Within r2SCAN meta-GGA, half-Heusler TiPdSn [F-43m] is found to have a theoretical density of 7.70 g/cm^3, an E_compound − E_competing phases of -105 meV atom⁻¹ and an E_coh of 4.63 eV/atom.

Within r2SCAN meta-GGA, Ti5NbC3 [C2/m] is found to have a K0 of 202 GPa.

O2 Te1 Y2 [I4/mmm] was studied in r2SCAN+rVV10, where its K0 equals 89 GPa.

Within RPBE, the (01-18) surface of Er4S3 [R-3m] is found to have a DFT (RPBE) adsorption energy for H* of -0.65 eV.

Within r2SCAN meta-GGA, Mo1 Ta7 [Im-3m] is found to have an elastic shear modulus of 66 GPa and a tensile modulus of 180 GPa.

As4 Ge1 Rb2 Zn3 [C222] was studied in r2SCAN meta-GGA, where its formation energy from the elements equals -0.4 eV/atom.

The (110) surface of Ta5Mo11 [P4/mmm] was studied in the study of adsorption in HSE06+D4 (starting from r2SCAN's structures), where its adsorption energy ΔE_H calculated with HSE06+D4 equals -1.09 eV.

A (0001) slab of La1 Rh3 [P63/mmc] was studied in r2SCAN meta-GGA, where its work function φ equals 2.6 eV.

Ba3 Mg1 Nb1 O9 Ta1 [P3m1] was studied in r2SCAN meta-GGA, where its minimum anti-site pair energy equals 0.01 eV.

Within r2SCAN+U, Cu1 Mn6 O24 P7 [P21/m] is found to have a maximum local magnetic moment of 4.26 μ_B, a magnetisation μ0M of 0.00 T and an energy of the lowest non-ferromagnetic order relative to the ferromagnetic state of -3 meV per magnetic atom.

Within r2SCAN meta-GGA, the (100) surface of Ag3(CO3)2 [P-1] is found to have a surface energy σ of 0.2 J/m².

The (02-21) surface of LaGd2Ni9 [R-3m] was studied in r2SCAN meta-GGA, where its surface energy σ equals 1.7 J/m².

In the lab, Ga2O3 (C2/m) shows a volume of 10.44 Å³/atom (273 K, diffraction). Within first-order quasi-harmonic phonons in HSE06 (with r2SCAN's k-mesh correction), monoclinic Ga2O3 is found to have a mean atomic volume at 300 K from the HSE06 hybrid functional with lattice vibrations included of 10.63 Å3/atom and an absolute ratio of negative- to positive-Grüneisen mode contributions to thermal expansion at 300 K (HSE06) of 3 %.

Within the Bethe-Salpeter equation (on r2SCAN's bands, from HSE06's gap), alpha-Zn2V2O7 [C2/c] (gap: HSE06) is found to have an energy of the lowest optically active exciton (with Eg from HSE06) of 3.02 eV.

Within r2SCAN meta-GGA, a (111) slab of monoclinic double perovskite Sr2CaMoO6 is found to have a surface energy σ of 1.0 J/m².

Within r2SCAN+rVV10, a neutral vacancy on the tellurium sublattice (VTe) in Ag1 Cu2 Sb1 Te4 [I-42m] (tellurium chemical potential at its upper limit) is found to have a ΔEf of 1.1 eV.